Simulation summary

* CaCu5-type LaNi5 in P6/mmm: CHGNet 0.3.0 (machine-learned potential) average volume per atom 14 Å3/atom; vs measured: volume = 14.42 Å³/atom (diffraction)
* F6K2Th in P-62m: DFT (r2SCAN) average volume per atom 16 Å3/atom
* Al3NPSb in P3m1, [11-20] axis strained uniaxially by -1.5%: DFT (PBEsol) average volume per atom 19 Å3/atom
* ordered GaSb0.75As0.25 in Amm2, 1.5 GPa: DFT (r2SCAN) average volume per atom 27 Å3/atom
* alpha-N4Si3, +3% (0001) biaxial strain: SevenNet-l3i5 (machine-learned potential) average volume per atom 11 Å3/atom; vs measured: unstrained N4Si3 (P31c): volume = 10.49 Å³/atom (diffraction)
* Ba2HfNbO6 in P4/mmm: MACE-MPA-0 (machine-learned potential) average volume per atom 15 Å3/atom
* ordered In0.5Ga0.5S in R3m: r²SCAN+D3(BJ)-ATM average volume per atom 24 Å3/atom
* GeO2 in C2/c: CHGNet 0.3.0+D3(BJ) (machine-learned potential) average volume per atom 15 Å3/atom; vs measured: GeO2 (P42/mnm): volume = 9.26 Å³/atom (diffraction)
* rock-salt LaSb in Fm-3m, +0.5% (001) biaxial strain: DFT (PBEsol) average volume per atom 35 Å3/atom; vs measured: unstrained LaSb (Fm-3m): volume = 34.17 Å³/atom (diffraction)
* CuNiV in Imm2: DFT (PBE) average volume per atom 12 Å3/atom
* In2OSiTi4 in P-3m1: DFT (r2SCAN) average volume per atom 17 Å3/atom
* CrMoSb4 in P2/m, -0.5% (001) biaxial strain: DFT (PBEsol) average volume per atom 22 Å3/atom
* hcp Ni in P6_3/mmc: EAM (force field) average volume per atom 11 Å3/atom; vs measured: Ni (Fm-3m): volume = 10.94 Å³/atom (diffraction)
* AsCd2I in R3m: PET-MAD-S 1.6 (machine-learned potential) average volume per atom 34 Å3/atom
* TaNbN2 in P-6m2: PBE+rVV10L average volume per atom 11 Å3/atom
* ordered Al0.5Ga1.5O3 in R3, +1% (0001) biaxial strain: GFN1-xTB (tight binding) average volume per atom 10 Å3/atom
* C15 TaV2 in Fd-3m, [111] axis strained uniaxially by +0.8%: PET-OMat-S (machine-learned potential) average volume per atom 15 Å3/atom; vs measured: unstrained TaV2 (Fd-3m): volume = 15.29 Å³/atom (diffraction)
* F5Li2OSb in P3_1: MACE-MPA-0 (machine-learned potential) average volume per atom 12 Å3/atom
* Co2O4PdPt in C2/m, -1% (010) biaxial strain: SevenNet-l3i5 (machine-learned potential) average volume per atom 11 Å3/atom
* PdPt3Si4 in Pm: PET-OMAD-S (machine-learned potential) average volume per atom 15 Å3/atom
* MnNi in R-3m: DFT (PBEsol) (remark: doubtful) average volume per atom 10 Å3/atom; vs measured: MnNi (P4/mmm): volume = 11.89 Å³/atom (diffraction)
* C3Ge2Si5 in Imm2: PET-MAD-S 1.6 (machine-learned potential) average volume per atom 15 Å3/atom
* GaIn2Li4Sb in R-3m: MACE-MPA-0 (machine-learned potential) average volume per atom 19 Å3/atom
* ordered CdS0.25Se0.25Te0.5 in P3m1: DFT (r2SCAN) average volume per atom 31 Å3/atom
* Ba2O6SnTi in Amm2: optB88-vdW average volume per atom 14 Å3/atom
* TiMoSSe3 in P3m1, -3% biaxial strain in the (0001) plane: GFN1-xTB (tight binding) (remark: doubtful: it relaxed to a cell whose proportions differ from the given one's by over 8%) average volume per atom 18 Å3/atom
* zinc-blende AlP, [110] axis strained uniaxially by -0.8%: PBEsol+D3 average volume per atom 20 Å3/atom
* ordered CoAuIn1.5Al1.5 in Pm, +2.4% (001) biaxial strain: DFT-LDA average volume per atom 17 Å3/atom
* Ba3N in P6_3/mcm, [0001] axis strained uniaxially by +0.5%: DFT (PBE) average volume per atom 46 Å3/atom
* ferroelectric LiNbO3 in R3c: DFT (PBEsol) average volume per atom 11 Å3/atom; vs measured: volume = 10.62 Å³/atom (300 K, diffraction)
* NiPtSi in I-4m2: DFT (PBEsol) average volume per atom 14 Å3/atom
* CrN4Ta3 in C2/m, 10 GPa: DFT (PBEsol) average volume per atom 10 Å3/atom